First-principles data

When strontianite (SrCO$_{3}$) is calculated with Boltzmann equation in r²SCAN, the share of the lattice thermal conductivity that is tunnelling between modes in r2SCAN at 300 K is 8.00 %, the ratio of the best direction's lattice thermal conductivity to the worst's at 300 K by the Boltzmann equation in r2SCAN is 1.01, the lattice thermal conductivity in its worst direction at 300 K by the Boltzmann equation in r2SCAN is 3.49 W/(m K), the mean width of the phonons, as a share of their frequency, in r2SCAN at 300 K is 2.5 % and the mean lattice thermal conductivity at 300 K by the Boltzmann equation in r2SCAN is 3.51 W/(m K). Experiment gives it a thermal conductivity of 1.34 W/(m K) (polycrystal, 99% dense, 304 K, steady state). When the (021) facet of monoclinic FeCoSi$_{2}$ (P2$_{1}$) is calculated with r2SCAN meta-GGA, the surface energy is 2.23 J/m2. We ran r²SCAN+U on tetragonal HgNiPtO$_{4}$ (P4$_{1}$22) (temperature: 300, grain: 50) and found that its share of the heat-carrying phonons' scattering that is by four-phonon collisions at 300 K by the Boltzmann equation in r2SCAN+U is 7.9 %, its free path beyond which half of the heat is carried at 300 K by the Boltzmann equation in r2SCAN+U is 25.9 nm and its share of the lattice thermal conductivity in r2SCAN+U at 300 K that is left in grains of 50 nm is 62 %. When hexagonal LiTaW$_{3}$N$_{6}$ (P6$_{3}$22) is calculated with r2SCAN meta-GGA, the net moment is 0.00 μB/atom. When monoclinic GaRh$_{3}$O$_{6}$ (Pc) (temperature: 900, bands: hse06, carriers: electrons, doping: 19) is calculated with AMSET without the carriers' screening of phonons (r²SCAN's bands fitted to HSE06's, with spin-orbit coupling), the mobility of electrons at 900 K by AMSET is 3 cm²/(V s), the mobility of electrons at 900 K by AMSET along the second-best axis is 3 cm²/(V s), the share of polar phonons in the pure crystal's scattering of electrons at 900 K is 73 %, the rate at which polar phonons scatter electrons in the pure crystal at 900 K is 161.2 per ps, the mobility with 10¹⁹ electrons per cm³ at 900 K by AMSET is 3 cm²/(V s) and the conductivity with 10¹⁹ electrons per cm³ at 900 K by AMSET is 4 S/cm. We ran r2SCAN meta-GGA on the (051) surface of Cr5C4N (Amm2) (no spin) and found that its surface energy is 3.66 J/m2. We ran r2SCAN meta-GGA on monoclinic RbCrTiV$_{2}$O$_{8}$ (Cm) and found that its bulk modulus is 153 GPa. We ran r2SCAN meta-GGA on MnZnP7 (P1) and found that its density is 3.97 g/cm³, its energy above competing phases is 98 meV/atom and its cohesive energy is 3.36 eV/atom. When half-Heusler ScPtSb (F$\bar{4}$3m) is calculated with DFT (PBEsol), the shear modulus is 59 GPa and the Young's modulus is 153 GPa. We ran r²SCAN+rVV10 on the (102) surface of LaZnPO (P4/nmm) and found that its surface energy is 0.89 J/m2. When zircon-type LuVO4 (I41/amd) (temperature: 300) is calculated with r2SCAN meta-GGA, the lattice thermal conductivity along c at 300 K by the Boltzmann equation in r2SCAN is 7.53 W/(m K). When it is measured, the thermal conductivity is 8 W/(m K) (single crystal, along c, undoped, approximate literature average). When MoB-type WB (gap: HSE06, wavelength: 365, period: 100, width: 30, height: 150) is calculated with PBEsol, with independent particles, the film's refractive index n at 365 nm is 2.40 and the film's extinction coefficient k at 365 nm is 2.62.